First-principles data

Task: estimate the r2SCAN result for the (100) face of CaPdBN in P4/nmm (top layer CaPdBN, then CaPdBN).
Answer: tensile surface stress averaged over directions 1.0 N/m

Task: estimate the r2SCAN result for the (100) face of YbPdGa in Pnma (top layer Yb, then Yb and, on the other side, top layer Ga, then Pd).
Answer: mean surface energy 1.20 J/m² and mean tensile surface stress averaged over directions 0.7 N/m

Task: estimate the r2SCAN result for a neutral nickel monovacancy (V_Ni) in BaNiS2 in P4/nmm (Ni-rich).
Answer: formation energy 1.04 eV

Task: estimate the r²SCAN with HSE06 band edges result for substitutional oxygen on the sulfur site (O_S) in arsenopyrite-type FeSbS.
Answer: zero phonon line (hole capture at charge 0) 0.82 eV, relaxation energy (hole capture at charge 0) 0.21 eV, mean phonon energy (hole capture at charge 0) 33 meV, lower bound on the Huang Rhys factor (hole capture at charge 0) 6.6, classical barrier to nonradiative capture (hole capture at charge 0) 0.42 eV and emission peak if radiative (hole capture at charge 0) 0.60 eV

Task: estimate the r2SCAN result for a dilute As solute in tetragonal diiron boride in I4/mcm (remark: it replaces B).
Answer: heat of solution at saturation 1.85 eV and change of volume 10.7 Å³ per solute atom

Q: What does r2SCAN give for the (110) face of Ag2FeGeSe4 in Pmn2_1 (top layer Fe, then Se, from the bulk band edges)?
A: The electron affinity is 4.66 eV.

In experiments on MnCl2·H2O (Pnma), the volume is 16.01 Å³/atom (298 K, diffraction).
Task: estimate the r²SCAN+U+rVV10 result for MnCl2·H2O in Pnma.
Answer: volume 15.5 Å³ per atom

Task: estimate the r2SCAN result for the (1-10) face of Lu3CuO6 in P-1 (top layer O, then O and O, from the bulk band edges).
Answer: ionization potential 6.17 eV

Q: What does r2SCAN give for the (010) face of GdReB4 in Pbam (top layer B, then B and Gd)?
A: The work function is 4.04 eV.

Q: What does r²SCAN with HSE06 band edges give for a silver monovacancy (V_Ag) in AgZn3InS5 in P1 (site 1a at 0 0 0) (remark: further charges may be stable)?
A: The emission width at 300 K (electron capture at charge 0) is 0.51 eV.

Task: estimate the r²SCAN+rVV10 result for a neutral nitrogen monovacancy (V_N) in C14H12InN5O8 in Aea2 (site 8b at 0.18 0.04 0.19, N-rich).
Answer: formation energy 0.86 eV

Q: What does r2SCAN give for a neutral yttrium monovacancy (V_Y) in LaY7O12 in I2_12_12_1 (site 4a at 0.78 0 0.25, Y-rich)?
A: The formation energy is 13.31 eV.

Task: estimate the r²SCAN with HSE06 band edges result for an oxygen monovacancy (V_O) in Ca9CdO10 in C2/m (site 8j at 0.25 0.1 0.25) (remark: further charges may be stable).
Answer: unpaired electrons (charge +2) 0.00, unpaired electrons (charge +1) 1 and unpaired electrons (charge 0) 0.00

Task: estimate the r2SCAN result for the (101) face of LiIrSn4 in I4/mcm (top layer a half layer of Li, then Sn).
Answer: surface energy 0.77 J/m²

Q: What does r²SCAN with HSE06 band edges give for substitutional lanthanum on the strontium site (La_Sr) in strontium stannate (SrSnO3) in Cmcm?
A: The transition level above valence band (+1/0) is 4.09 eV and the transition level below conduction band (+1/0) is 0.03 eV.

Q: What does r²SCAN+rVV10 give for the (01-18) face of ordered Hg0.5Cd0.5Se0.5S0.5 in R3m (top layer CdS (out of HgCdSeS), then HgCdSeS, from the bulk band edges)?
A: The electron affinity is 5.62 eV.

Task: estimate the r2SCAN result for the (010) face of Ba4Sn3O10 in Cmce (top layer O, then Ba and Sn, from the bulk band edges).
Answer: electron affinity 0.91 eV

Task: estimate the HSE06 result for the (10-10) face of CaMg5As4 in P-3m1 (top layer a half layer of Mg2As2, then a half layer of Mg2As2 and CaMg, from the bulk band edges).
Answer: ionization potential 5.25 eV

Q: What does r²SCAN with HSE06 band edges give for antisite oxygen on the sulfur sublattice (O_S) in K3Ge(OH)S3·H2O in P-1 (site 2i at 0.16 0.89 0.74, in equilibrium with the phases into which the crystal would decompose) (remark: further charges may be stable)?
A: The formation energy with Fermi level at valence band top (charge 0) is 0.36 eV.

Task: estimate the r2SCAN result for a self-trapped hole in Mg6SnO8 in Fm-3m (remark: The perfect crystal gains by a distortion that a defect or a carrier set off in another calculation, so it is probably unstable at 0 K, and these numbers are for the undistorted form).
Answer: trapping energy 0.51 eV, level above valence band 1.69 eV and distortion energy 1.18 eV

Q: What does r2SCAN give for the (100) face of Cu7Ag in Fm-3m (top layer 4 Cu, then Cu3Ag and, on the other side, top layer Cu3Ag, then 4 Cu)?
A: The mean surface energy is 1.52 J/m² and the mean tensile surface stress averaged over directions is 1.3 N/m.

Q: What does r²SCAN+U give for the (10-3) surface of CuNi9O10 in P-1 (ending in CuNi9O10 over CuNi9O10)?
A: The surface energy is 1.06 J/m².

Q: What does r2SCAN give for the (100) face of TaW in Fd-3m (top layer a half layer of TaW, then TaW)?
A: The tensile surface stress averaged over directions is 3.0 N/m.

Task: estimate the r2SCAN result for the (110) surface of Ta2P in Pnnm (ending in P over Ta).
Answer: work function 4.26 eV